PBE gives AlB2-type magnesium diboride in P6/mmm, No. 191 a lattice constant a of 3.074 Å and a lattice constant c of 3.526 Å. Experimentally, it has a = 3.086, c = 3.524 Å (hexagonal). r2SCAN gives 3C-aluminium nitride a lattice constant a of 4.370 Å. In the lab, AlN (F-43m) shows a = 4.35 Å (zincblende). HSE06+D3 predicts that ilmenite FeTiO3 in R-3 (remark: D3 may have made this false) has a lattice constant a of 5.047 Å and a lattice constant c of 13.983 Å. Experimentally, it has a = 5.08, c = 14.03 Å (ilmenite). PBE+D3 predicts that Na6Si3OS8 in P21/c, No. 14 has a lattice constant a of 6.709 Å, a lattice constant b of 14.206 Å, a lattice constant c of 17.217 Å and a cell angle β of 112.61 degrees. r2SCAN+rVV10 predicts that spinel CdCr2O4 in Fd-3m has a lattice constant a of 8.582 Å. In experiments on it, a = 8.589 Å (cubic spinel, single crystal, 10 K, x-ray diffraction). r2SCAN gives thallium gallium ditelluride (TlGaTe2) in I4/mcm, No. 140 a lattice constant a of 8.592 Å and a lattice constant c of 6.888 Å. As measured, it has a = 8.429, c = 6.865 Å (diffraction). PBEsol predicts that Bi2ZnB2O7 in Pba2 has a lattice constant a of 10.795 Å, a lattice constant b of 10.949 Å and a lattice constant c of 4.895 Å. Experiment gives it a = 10.823, b = 11.016, c = 4.884 Å (293 K, diffraction, on the paper's own axes). BLYP predicts that antimony arsenide (SbAs) in R3m, No. 160 (remark: it relaxed far from the starting structure) has a lattice constant a of 3.983 Å and a lattice constant c of 31.740 Å. In the lab, it shows a = 4.066, c = 10.889 Å (single crystal, 295 K, single-crystal X-ray diffraction). optB88-vdW gives osmium diselenide (OsSe2) in Pa-3, No. 205 a lattice constant a of 6.036 Å. Measurements on it find a = 5.945 Å (pyrite type). r2SCANh gives paraelectric antimony sulphoiodide a lattice constant a of 8.871 Å, a lattice constant b of 4.102 Å and a lattice constant c of 10.489 Å. In the lab, it shows a = 8.52, b = 4.1, c = 10.13 Å (diffraction, on the paper's own axes). revPBE gives PdGd in Cmcm, No. 63 a lattice constant a of 3.835 Å, a lattice constant b of 10.818 Å and a lattice constant c of 4.596 Å. Experiment gives it a = 3.736, b = 10.55, c = 4.548 Å (diffraction, on the paper's own axes). SCAN predicts that IrGe in Pnma, No. 62 has a lattice constant a of 5.502 Å, a lattice constant b of 3.579 Å and a lattice constant c of 6.234 Å. As measured, it has a = 5.6, b = 3.494, c = 6.287 Å (295 K, powder X-ray diffraction, on the paper's own axes).